DFT results

At the HSE level, ordered In₀.₅Ga₀.₅F₂ [P4/mbm] shows a theoretical minimum direct energy gap of 4.03 eV. According to r²SCAN, TbCd₂ [P6/mmm] has an atomic volume of 24.3 Å³ per atom. In the lab, it shows a volume of 23.96 Å³/atom (diffraction). According to a learned potential, harmonic, on a structure that the potential relaxed and DFT didn't, wurtz-stannite Li₂CdSiS₄ has a lowest Γ-point optical phonon frequency from a machine-learned potential (negative if imaginary) of 53 1/cm, an ω_max(Γ) (MLIP, no LO-TO splitting) of 557 1/cm, a lowest cell-doubling zone-boundary phonon frequency (MLIP, imaginary modes shown as negative) of 36 1/cm, an imaginary soft-mode frequency from an ML potential (most negative value, 0 if none) of 0 1/cm, a highest phonon wavenumber calculated with a machine-learning force field of 583 1/cm and a MLIP-predicted mean phonon wavenumber of 279 1/cm. At the r2SCANh level, LuCd2TaO6 [R-3] shows an atomic volume of 12.8 Å³ per atom. According to r2SCAN+rVV10, Ti₂Pt₂BeSi [Pmc2₁] (no spin) has a theoretical band gap of 0.00 eV. According to r²SCAN, LiCaBi [Pnma] has a magnetic moment per atom of 0.00 Bohr magnetons per atom. At the r2SCAN+rVV10 level, Cs₂Se [Fm-3m] shows a theoretical minimum direct energy gap of 2.65 eV. According to HSE, LiAgBaF₆ [I-4] has a theoretical minimum direct energy gap of 2.34 eV. At the r2SCAN+U level, Fe₈O₁₁ [C2] shows a maximum local magnetic moment of 3.92 μ_B, a J_s of 0.42 T and an energy of the lowest non-ferromagnetic order relative to the ferromagnetic state of -234 meV per magnetic atom. At the r2SCAN+rVV10 level, K₄WO₄Te [Cm] shows a ρ_calc of 2.94 g/cm3, an energy relative to the most stable decomposition products of 99 meV/atom and a cohesive energy of 4.53 eV per atom. According to GGA-PBE, CaLa₂C [R-3m] has an enthalpy of formation of -0.07 eV per atom. At the HSE level, CsBH4S4 [Cc] shows a theoretical band gap of 5.08 eV. At the r²SCAN level, KAgF₂ [I4₁/amd] shows an ε_∞ (r2SCAN) of 2.65. According to r²SCAN, VNi₆Rh [Cmmm] has a magnetic moment per atom of 0.29 Bohr magnetons per atom. According to r2SCAN+rVV10, MnSb₂Se₄ [P-3m1] has a ρ_calc of 5.46 g/cm3, an energy relative to the most stable decomposition products of 42 meV/atom and a cohesive energy of 3.27 eV per atom. According to GGA-PBEsol, TaNbN [P31m] has a magnetic moment per atom of 0.00 Bohr magnetons per atom. At the r2SCAN+U level, MnF₄ [P-1] shows an enthalpy of formation of -2.38 eV per atom. In experiments on MnF4 (phase not stated), the formation enthalpy is -1108 kJ/mol (298 K). At the DD-r2SCANH with spin-orbit coupling level, BaHfN₂ [P4/nmm] shows a theoretical band gap of 2.53 eV. Measurements on BaHfN2 (P4/nmm) find a band gap of 2.17 eV (polycrystal, optical absorption edge). At the r²SCAN level, beta-GaO(OH) [Pmn21] shows an atomic volume of 7.9 Å³ per atom. In the lab, GaO(OH) (Pnma) shows a volume of 8.21 Å³/atom (303 K, diffraction). According to vdW-DF-cx, NaCaBiI₆ [P312] has a ρ_calc of 4.66 g/cm3. At the r2SCAN+rVV10 level, MgPSe₃ [R-3] shows an atomic volume of 23.9 Å³ per atom. As measured, it has a volume of 23.91 Å³/atom (diffraction). According to r²SCAN, La₃TlGe [P6₃/mmc] has an energy relative to the most stable decomposition products of 76 meV/atom and a density of states at the Fermi level of 0.46 per eV per atom. At the r²SCAN level, Er₂RhPd [P4/mmm] shows an enthalpy of formation of -0.98 eV per atom. At the r²SCAN level, Li₃Ta₂S₄Cl [R-3m] shows a magnetic moment per atom of 0.00 Bohr magnetons per atom.